DFT results

Q: What does rev-vdW-DF2 give for BeCo (Pm-3m)?
A: The net moment is 0.2 μB per atom.

Q: What does WC give for cubic AgCo₃ (Pm3̄m)?
A: The net moment is 1.3 μB per atom.

Task: estimate the LDA result for a two-dimensional crystal of trigonal cobalt(II) iodide (CoI₂) (P3̄m1) (2 monolayers).
Answer: net moment 0.4 μB per atom

Q: What does PBE give for cubic Ni₃FeO₄ (Pm3̄m) (remark: not the ground state)?
A: The net moment is 1.2 μB per atom.

Q: What does LDA give for a (11-20) film of CrB2 (about 7 Å thick, with V for the outermost Cr)?
A: The net moment is 0.0 μB per atom.

Task: estimate the r²SCAN+rVV10 result for rhombohedral CrAl₃Cd₂S₈ (R3̄m).
Answer: net moment 0.2 μB per atom

Task: estimate the PBE result for the orthorhombic NiPd(001) surface (Pmmn) (t_film = 16.2 Å).
Answer: net moment 0.6 μB per atom

Task: estimate the PBEsol result for the tetragonal Mn₂DySi₂(100) surface (I4/mmm) (t_film = 3.9 Å).
Answer: net moment 2.1 μB per atom

Q: What does LDA give for orthorhombic FeCo (Cmmm)?
A: The net moment is 2.1 μB per atom.
Measurements on FeCo (Pm-3m) find a saturation moment per atom of 2.4 μB (nearly complete atomic order).

Q: What does vdW-DF-cx give for CaCu5-type Ni₅Y?
A: The net moment is 0.2 μB per atom.

Task: estimate the PBEsol result for the alpha-trititanium pentoxide(001) surface (t_film = 9.9 Å).
Answer: net moment 0.0 μB per atom

Task: estimate the vdW-DF2 result for the trigonal NiCo₂(0001) surface (P3̄m1) (t_film = 12.0 Å).
Answer: net moment 1.3 μB per atom

Q: What does PBEsol give for orthorhombic VMnLiO₄ (Cmcm) (remark: not the ground state)?
A: The net moment is 0.7 μB per atom.

Task: estimate the PBEsol result for the orthorhombic Co₂Rh(010) surface (Immm) (t_film = 9.0 Å).
Answer: net moment 1.6 μB per atom

Q: What does LDA give for Sc2FeCoRh2 (C2/m)?
A: The net moment is 0.5 μB per atom.

Task: estimate the HSEsol result for TiMo3C2N2 (P3m1).
Answer: net moment 0.1 μB per atom

Task: estimate the r2SCAN result for the rhombohedral AgCo(112̄0) surface (R3̄m) (t_film = 9.5 Å).
Answer: net moment 1.0 μB per atom

Q: What does r²SCAN+rVV10 give for the (10-10) surface of hcp Ni (P63/mmc) (8.5 Å film)?
A: The net moment is 0.8 μB per atom.

Q: What does PBEsol give for a film with its surfaces parallel to the (110) planes of ZnCuO₂ (~8 Å slab cut parallel to {110} of the tetragonal parent structure, with Ge occupying the outermost Cu sites)?
A: The net moment is 0.1 μB per atom.

Task: estimate the LDA result for a two-dimensional crystal of monoclinic CrTiCl₆ (C2) (2 monolayers).
Answer: net moment 0.5 μB per atom

Q: What does PBE give for the bcc iron(110) surface (t_film = 7.9 Å)?
A: The net moment is 2.3 μB per atom.

Q: What does PBEsol give for the monoclinic Mn₃As₂(010) surface (C2/m) (t_film = 6.9 Å)?
A: The net moment is 1.3 μB per atom.

Q: What does r2SCAN give for a film with its surfaces parallel to the (111) planes of Pt₃Mn (about 9 Å thick, with tantalum in place of the outermost manganese)?
A: The net moment is 0.6 μB per atom.

Q: What does PBEsol give for monoclinic PdCo (C2/m)?
A: The net moment is 1.1 μB per atom.
Measurements on PdCo (alloy, Fm-3m) find a saturation moment per atom of 1.165 μB (magnetic induction).